{"formula": "rhombohedral MgPb3SnS5", "sg": "No. 160", "case": "uniaxial strain ∥ [0001]: -3.6%", "xc": "r2SCAN", "average volume per atom [A^3/atom]": 24}
{"formula": "orthorhombic Hf4N", "sg": "No. 65", "xc": "r2SCAN", "average volume per atom [A^3/atom]": 19}
{"formula": "Ti4MoPt", "sg": "P4/mmm", "xc": "MACE-MPA-0 (machine-learned potential)", "average volume per atom [A^3/atom]": 16}
{"formula": "MoIr7", "sg": "Fm-3m", "xc": "SevenNet-0 (machine-learned potential)", "average volume per atom [A^3/atom]": 15}
{"formula": "MgPd2Sn", "sg": "Fm-3m", "xc": "PBEsol+D3(BJ)-ATM", "average volume per atom [A^3/atom]": 16}
{"formula": "tetragonal MoCuZn2", "sg": "No. 123", "xc": "PBEsol", "average volume per atom [A^3/atom]": 13}
{"formula": "hexagonal In2O3", "sg": "No. 194", "xc": "LC-ωPBE+SOC", "average volume per atom [A^3/atom]": 13, "measured": "In2O3 (R-3c): volume 12.61 Å³/atom (diffraction)"}
{"formula": "HfGe", "sg": "P21/m", "xc": "r2SCAN", "average volume per atom [A^3/atom]": 18}
{"formula": "tetragonal CoAlGe", "sg": "No. 129", "case": "(110) in-plane biaxial strain of -1%", "xc": "PET-OMat-S (machine-learned potential)", "average volume per atom [A^3/atom]": 14}
{"formula": "tetragonal CuAuGaBO4", "sg": "No. 82", "xc": "MACE-MPA-0 (machine-learned potential)", "average volume per atom [A^3/atom]": 11}
{"formula": "cubic NiGe", "sg": "No. 198", "xc": "rMS-RPBEl", "average volume per atom [A^3/atom]": 13, "measured": "NiGe (Pnma): volume 13.40 Å³/atom (diffraction)"}
{"formula": "chalcopyrite ZnGeAs2", "case": "uniaxial strain ∥ [100]: -2%", "xc": "SevenNet-0 (machine-learned potential)", "average volume per atom [A^3/atom]": 23, "measured": "unstrained ZnGeAs2 (I-42d): volume 22.40 Å³/atom (diffraction)"}